Calculated properties

We ran optB88-vdW on the niobium(II) oxide(110) surface (space group No. 221) (d<sub>slab</sub> = 6.9 Å) and found that its calculated band gap E<sub>g</sub> is 0.00 eV. In experiments on bulk NbO (Pm-3m), the band gap is 0 eV (a metal, no gap).

We ran PET-OMat-S (machine-learned potential) on Co<sub>4</sub>Pt<sub>5</sub>Cu (space group No. 123) and found that its volume per atom is 13.5 Å³/atom.

We ran PET-MAD-S 1.6 (machine-learned potential) on the TaNb<sub>3</sub>C<sub>2</sub>(100) surface (space group No. 31) (d<sub>slab</sub> = 6.1 Å) and found that its surface energy per unit area is 3.37 J m-2.

When the Co<sub>5</sub>Si(110) surface (space group No. 123) (d<sub>slab</sub> = 9.1 Å) is calculated with GGA-PBEsol, the net magnetic moment μ is 1.09 Bohr magnetons per atom.

When a nanosheet of TiGeTe<sub>4</sub> is calculated with r²SCAN, the electron affinity is 4.14 eV.

When Co<sub>2</sub>PtNi<sub>2</sub> (space group No. 166) is calculated with PET-OMat-S (machine-learned potential), the G<sub>H</sub> is 101.2 GPa, the Young's modulus (Voigt–Reuss–Hill average) is 258.7 GPa, the C<sub>11</sub> is 368.4 GPa, the C<sub>12</sub> is 134.0 GPa, the C<sub>13</sub> is 96.78 GPa and the C<sub>33</sub> is 356.8 GPa.

When a neutral Ge interstitial (Ge<sub>i</sub>) in Ge<sub>10</sub>SiC (space group No. 8) (periodic cell with 36 atoms) is calculated with r²SCAN, the maximum displacement of a host atom from its unrelaxed position is 0.865 Å.

We ran GGA-PBEsol on the Sr<sub>2</sub>MnTeO<sub>6</sub>(100) surface (space group No. 87) (d<sub>slab</sub> = 11.2 Å) (remark: not the ground state) and found that its electron affinity is 4.45 eV.